Calculated properties

TaSe₂ (tantalum selenide) in R-3m, rhombohedral by BEEF-vdW => volume 24.0 A^3/atom; vs observed: TaSe2 (P63/mmc): volume = 21.67 Å³/atom (diffraction)
Hg₂Zn₂STe₃ in Pmmm, orthorhombic by GAM => volume 28.4 A^3/atom